Computed values

At the r2SCAN meta-GGA level, Si₂C₃ in Cm, no. 8 shows a volume per atom of 9.7 Å³/atom. At the DFT (PBEsol) level, Si₄C in R-3m, no. 166 shows a volume per atom of 15.7 Å³/atom. According to PET-OMAD-S (machine-learned potential), NbV₃Mo₂Al₂ in C2, no. 5 has a volume per atom of 14.4 Å³/atom. At the MACE-MPA-0+D3(BJ) (machine-learned potential) level, Be₂GeSiAsP₃ in P1, no. 1 shows a volume per atom of 17.2 Å³/atom. Experiment gives LaRh3B2 (P6/mmm) a volume of 13.63 Å³/atom (diffraction). At the DFT (PBEsol) level, LaRh₃B₂ in P6/mmm, no. 191 shows a volume per atom of 13.3 Å³/atom. Experiment gives Np (Pnma) a volume of 19.22 Å³/atom (diffraction). At the DFT (PBEsol) level, alpha-Np shows a volume per atom of 17.6 Å³/atom. According to HSE06+D3, YZnPS in R-3m, no. 166 has a volume per atom of 21.9 Å³/atom. According to r2SCAN+rVV10, NbTi2Te5Se in Cm has a volume per atom of 27.2 Å³/atom. At the HSE06 hybrid DFT level, HfAgCu in P4/mmm, no. 123 shows a volume per atom of 16.9 Å³/atom. According to DFT (PBEsol), NbV3O10 in P1 (remark: doubtful: it relaxed to a cell whose proportions differ from the given one's by over 8%) has a volume per atom of 12.6 Å³/atom. According to DFT (PBEsol), MoCo2Al in Fm-3m has a volume per atom of 12.3 Å³/atom. According to PET-OMat-S (machine-learned potential), La₂Se₃ in R-3c, no. 167 has a volume per atom of 33.8 Å³/atom.